nickel oxide (P4_2/mmc, tetragonal) | GGA-PBEsol | volume 9.6 Å³ per atom [expt.: NiO (Fm-3m): volume = 9.11 Å³/atom (diffraction)]
ordered CuCl0.25I0.75 (Cm, monoclinic), P = 0.5 GPa | GGA-PBEsol | lattice constant a 15.16 Å | lattice constant b 4.114 Å | lattice constant c 7.046 Å | density 5.703 g/cm³ | mean distance to the nearest neighbour 2.443 Å
PbMgSSe (P-6m2, hexagonal) | PET-OMAD-S (machine-learned potential) (remark: doubtful: it includes the strain energy of another functional's geometry) | formation energy -0.67 eV per atom
Mn2OS (R-3m), spins ferromagnetic | LDA (VWN) | net magnetic moment 1.97 μB per atom
MoWSSe3 (P3m1, trigonal), [0001] axis strained uniaxially by -3% | GFN1-xTB (tight binding) (remark: doubtful: it relaxed to a cell whose proportions differ from the given one's by over 8%) | volume 18.3 Å³ per atom
LiAgCO3 (Pm, monoclinic) | GGA-PBE | mean electron effective mass 0.73 electron masses
Ge2SnN4 (Cc) | GGA-PBE (remark: doubtful: it includes the strain energy of another functional's geometry) | formation energy 0.21 eV per atom
Mo4S5Se3 (P3m1), +1.2% biaxial strain in the (0001) plane | PBE+D3(BJ) | calculated band gap 0.29 eV
BaEuNi4P4 (barium europium nickel phosphide) (C2/m, monoclinic), +2.4% isotropic strain within the (100) plane | GGA-PBEsol | lattice constant a 11.27 Å | lattice constant b 3.955 Å | lattice constant c 7.932 Å | density 6.498 g/cm³ | mean distance to the nearest neighbour 2.413 Å | shortest distance from P to its first shell of neighbours 2.202 Å
SnGe2Te3 (P-3m1), +3% uniaxial strain along [11-20] | GGA-PBEsol | mean transverse strain -0.774 %
TaVN2 (P-6), +3.6% shear strain between [1-100] and [11-20] | optB88-vdW | density of states within about 0.4 eV of the Fermi level 0.231 states/eV per atom
KAuS (potassium gold sulfide) (Cmcm, orthorhombic) | r²SCAN | volume 27.5 Å³ per atom [expt.: volume = 26.89 Å³/atom (diffraction)]
Sc2GaAl2Sb5 (scandium gallium aluminum antimonide) (Cm, monoclinic), Cm ordering, 50% unlike pairs | B3LYP | calculated band gap 1.81 eV
La2FeAlO6 (R-3) | GGA-PBE (remark: not the ground state) | lattice constant a 5.537 Å | lattice constant c 13.37 Å | density 6.410 g/cm³ | mean distance to the nearest neighbour 2.036 Å
Al5GaN6 (aluminum gallium nitride) (P3m1, trigonal) | MACE-MPA-0+D3(BJ) (machine-learned potential) | shear modulus (Hill average) 108.5 GPa | Young's modulus (Hill average) 271.6 GPa | elastic constant C11 362.1 GPa | elastic constant C12 135.8 GPa | elastic constant C13 90.54 GPa | elastic constant C33 294.9 GPa
sodium iron trifluoride (Cmcm, orthorhombic), magnetic ordering: ferromagnetic | PBE0 | net magnetic moment 0.80 μB per atom
MgZnO2 (P4mm), +1.5% uniaxial strain along [001] | rigid-ion Morse (force field) | volume 9.4 Å³ per atom
Mg3SeTe2 (P3m1), +1% biaxial strain in the (0001) plane | BLYP | volume 33.5 Å³ per atom
Fe3C2 (iron carbide) (I4/mmm, tetragonal) | GGA-PBE | net magnetic moment 0.83 μB per atom
PbCd2S3 (lead cadmium sulfide) (P1, triclinic) | GGA-PBE (remark: doubtful: the cells may differ in a second way, such as a distortion that only some of them made, so their differences needn't come from the stated change) | volume 26.5 Å³ per atom
ThReB4 (Cmmm), +2% biaxial strain in the (001) plane | r²SCAN | lattice constant a 7.629 Å | lattice constant b 9.765 Å | lattice constant c 3.695 Å | density 11.14 g/cm³ | mean distance to the nearest neighbour 2.047 Å | shortest distance from Re to its first shell of neighbours 2.325 Å
HfPdGe (hafnium palladium germanide) (P4/nmm, tetragonal) | GGA-PBE | formation energy -0.32 eV per atom
ReFe2Si (Fm-3m) | SevenNet-0 (machine-learned potential) | volume 11.5 Å³ per atom
α-calcium pentafluoroaluminate, sheared by +1.5% between the [001] and [010] axes | GGA-PBE | mean electron effective mass 0.57 electron masses